DFT results

Q: What does PBE+U give for a sheet of FeCoO4 (+1% biaxial strain in its plane) (remark: doubtful)?
A: The work function is 7.00 eV.

Task: estimate the DFT-PBEsol result for ordered ZnS<sub>0.8</sub>Se<sub>0.2</sub> in R3m, rhombohedral.
Answer: formation energy per atom -0.78 eV per atom

Task: estimate the DFT-PBEsol result for Ag3Cu5O4 in Cm (+1.6% uniaxial strain along [001], other dimensions held).
Answer: computed min. direct gap 0.327 eV

Task: estimate the r²SCAN+rVV10 result for TiMo<sub>3</sub>Te<sub>8</sub> in P-6m2, hexagonal.
Answer: formation energy per atom -0.40 eV per atom

Experiment gives CsGeI3 (Pm-3m) a = 6.05 Å (cubic perovskite, 573 K).
Q: What does DFT-PBE give for cubic perovskite CsGeI<sub>3</sub>?
A: The calculated density is 4.468 g cm⁻³, the average nearest-neighbor distance ⟨d<sub>NN</sub>⟩ is 3.258 Å, the a-axis lattice constant is 6.018 Å and the ⟨d⟩ from the Ge site to its 6 NNs is 3.009 Å.

Q: What does DFT-PBEsol give for ordered InP<sub>0.5</sub>As<sub>0.5</sub> in F-43m, cubic?
A: The average volume per atom is 26.6 Å³ per atom.

Task: estimate the MACE-MPA-0 (machine-learned potential) result for Sn2SiGeO8 in Immm.
Answer: Voigt–Reuss–Hill shear modulus 113.0 GPa, aggregate Young's modulus Y (VRH) 286.3 GPa, ν<sub>H</sub> 0.267, longitudinal wave speed c<sub>L</sub> in a polycrystal 7.658 km s⁻¹, aggregate shear-wave velocity V<sub>S</sub> 4.321 km s⁻¹ and Debye temperature from elastic constants 650.3 K

Task: estimate the DFT-PBE result for cubic SrVO<sub>3</sub> in Pm-3m, cubic (remark: doubtful).
Answer: largest local spin magnetic moment μ<sub>spin</sub> 0.346 Bohr magnetons

Measurements on unstrained SiO2 (P63/mmc) find a volume of 15.23 Å³/atom (diffraction).
Q: What does MACE-MPA-0 (machine-learned potential) give for β-tridymite SiO<sub>2</sub> (-1% uniaxial strain along [1-100])?
A: The average volume per atom is 17.2 Å³ per atom.

Q: What does DFT-PBEsol give for TaNbN2 in P3m1?
A: The average volume per atom is 12.8 Å³ per atom.

Task: estimate the DFT-r2SCAN result for ScNbC<sub>2</sub> in P4/mmm, tetragonal (remark: without LO-TO splitting).
Answer: maximum zone-center phonon frequency (no LO-TO splitting) 623 cm⁻¹

Task: estimate the rev-vdW-DF2 result for Ga3SbB2N6 in P3m1 (on the lattice of Ga3AlB2N6).
Answer: computed bandgap energy 0.00 eV

Task: estimate the DFT (LDA) result for SnGe3SSe3 in Pm (+2.4% uniaxial strain along [010]).
Answer: average volume per atom 21.9 Å³ per atom

Q: What does AM05 give for AgHgBiS<sub>3</sub> in Cc, monoclinic (remark: doubtful: it includes the strain energy of another functional's geometry)?
A: The formation energy per atom is -0.15 eV per atom.

Task: estimate the DFT-r2SCAN result for TiSbSe<sub>2</sub>Te<sub>2</sub> in Pm, monoclinic.
Answer: density of states within about 0.2 eV of the Fermi energy 0.360 states/eV per atom

Task: estimate the DFT-PBE result for SnGeSi14 in P-42m (-0.8% biaxial strain in the (001) plane).
Answer: a-axis lattice constant 5.510 Å, lattice constant c 11.17 Å, calculated density 2.861 g cm⁻³, average nearest-neighbor distance ⟨d<sub>NN</sub>⟩ 2.384 Å, shortest center-to-vertex distance in the Si coordination polyhedron 2.365 Å and d<sub>max</sub> from Si to its first coordination shell 2.542 Å